Simulation summary

At the DD-r2SCANH with spin-orbit coupling level, NaLaTi2O6 (sodium lanthanum titanate) in R32, no. 155 shows a calculated band gap of 3.99 eV.
At the r2SCAN meta-GGA level, Li3SbS4 (lithium tetrathioantimonate) in I-42m, no. 121 shows a density of 2.58 g/cm³, an energy above competing phases of -25 meV/atom and a cohesive energy of 3.38 eV/atom.
According to HSE06 hybrid DFT, KNa3WO5 in C2/m, no. 12 has a calculated band gap of 5.37 eV.
At the r2SCAN+U level, Li2BaNiO4 in I-42m, no. 121 shows a mass that the first step gives off as O2 of 5.8 %.
At the DFT (PBE) level, Gd3Ni2 in C2/m, no. 12 shows a magnetic moment of 1.53 μB per atom. In the lab, it shows a net moment of 4.2 μB/atom (at 5 K, by magnetisation, on a polycrystal).
According to HSE06 hybrid DFT, Ba2AsCl in Pnma, no. 62 has a calculated band gap of 1.67 eV.
At the r2SCAN+U level, Ca2MnO3 in Fddd, no. 70 shows a largest atomic moment of 4.33 μB, a magnetisation of 0.00 T and a lead of parallel spins over the best other order of -5 meV per magnetic atom.
According to HSE06 hybrid DFT, Pd2Se3Cl in P-1, no. 2 has a calculated least direct gap of 1.38 eV.
At the r2SCAN meta-GGA level, YNi2Ge2As in I4/mmm, no. 139 (without spin polarization) shows a calculated band gap of 0.00 eV.
At the r2SCAN meta-GGA level, K4As4O9 in Pm, no. 6 shows a volume of 18.2 Å³ per atom.
At the DFT (PBEsol) level, TmPt4Hg in F-43m, no. 216 shows an energy to lift an f electron into the empty bands, in the Hubbard-I limit of 5.2 eV.
According to DFT (PBE), Cs2CuVS4 in Fddd, no. 70 (without spin polarization) has a formation energy of -1.08 eV per atom.
At the r2SCAN+rVV10 level, SrHgF4 in I4_1/amd, no. 141 shows a static dielectric constant of 8.6.
At the DFT (PBE) level, Tm2Ir3PtB4 in C2 shows a bulk modulus of 190 GPa.
According to HSE06 hybrid DFT, Na2RuNbO6 in P21/c has a band gap by HSE06 of 1.18 eV.
At the r2SCAN meta-GGA level, MnRhIr in P4/mmm, no. 123 (transition: Néel) shows an energy of disordered spins above the order of 222 meV per spin, a share of their size that disordered spins keep of 101 % and a change of pressure as the spins disorder of 2.3 GPa.
According to DFT (PBE), K2Cu2SnSe4 in Ibam has a density of 4.38 g/cm³, an energy above competing phases of 22 meV/atom and a cohesive energy of 3.12 eV/atom.
At the r2SCAN meta-GGA level, Hf6Ni14Si9 in Fm-3m, no. 225 shows a formation energy of -0.72 eV per atom.
According to HSE06 hybrid DFT, Ba2NiUO6 in Fm-3m, no. 225 has a calculated band gap of 3.36 eV.
At the r2SCAN+U level, Cs4Ni3F12 in P2/m, no. 10 shows a calculated least direct gap of 1.60 eV.
At the r2SCAN meta-GGA level, Cs3Cu2O5 in C2/m shows a volume of 23.6 Å³ per atom.
At the HSE06 hybrid DFT level, Tl3AlF6 (thallium hexafluoroaluminate) in I4/mmm, no. 139 shows a calculated band gap of 3.92 eV.
According to r2SCAN+rVV10, MnI2 (manganous iodide) in Ibam, no. 72 has a density of 4.42 g/cm³ and a cohesive energy of 2.89 eV/atom. Experimentally, MnI2 (CdI2 type, P-3m1) has a cohesive energy of 175 kcal/mol. Experimentally, MnI2 (P-3m1) has a density of 5.01 g/cm³.
At the r2SCAN meta-GGA level, Lu2Tl in P6_3/mmc, no. 194 (remark: the magnetic order is undecided) shows a magnetic moment of 0.23 μB per atom.
At the r2SCAN+rVV10 level, RbEuBi in P4/nmm shows a volume of 44.8 Å³ per atom.
At the DFT (PBE) level, TlF (thallium monofluoride) in Cmcm, no. 63 shows a volume of 23.7 Å³ per atom. Experimentally, TlF (Pma2) has a volume of 21.63 Å³/atom (diffraction).
At the r2SCAN+U level, Fe5Ti3O14 in Cm shows a volume of 11.4 Å³ per atom.
According to DFT (PBE), CrHS2 in I4_1md, no. 109 has a magnetic moment of 0.75 μB per atom.
According to r2SCAN+U, MnPdF4 in I4_1md, no. 109 has a density of 4.83 g/cm³ and an energy above competing phases of 18 meV/atom.
According to r2SCAN+rVV10, Na2SeI6 in R-3, no. 148 has a calculated band gap of 1.86 eV.
According to r2SCAN meta-GGA, MnTaO4 in I41md has a density of 7.45 g/cm³, an energy above competing phases of 6 meV/atom and a cohesive energy of 6.43 eV/atom.
According to r2SCAN meta-GGA, OsInGa2 in P2_1/c, no. 14 has a density of 9.50 g/cm³, an energy above competing phases of 7 meV/atom and a cohesive energy of 4.27 eV/atom.